Calculated properties

Calculations on Si2GeSn (Pmm2) (-0.8% biaxial strain in the (001) plane) with PBE0 (remark: doubtful: the step to a band edge, which was taken from another method's bands, may not hold here) yield a computed band gap of 1.17 eV.

Calculations on beta-InSe with PBEsol+D3 yield an elastic constant C13 of 16.38 GPa, an elastic constant C33 of 50.30 GPa, an elastic constant C44 of 9.84 GPa and a Poisson's ratio (Hill average) of 0.295.

With DFT-PBE, we obtain for SnGe3 (P-4m2) a lowest optical phonon at the zone centre (negative if imaginary) of 59.53 cm⁻¹.

With DFT-r2SCAN, we obtain for Ca3Mn2O7 (Cmc21) a volume of 11.1 Å³ per atom. When it is measured, the volume is 11.10 Å³/atom (298 K, diffraction).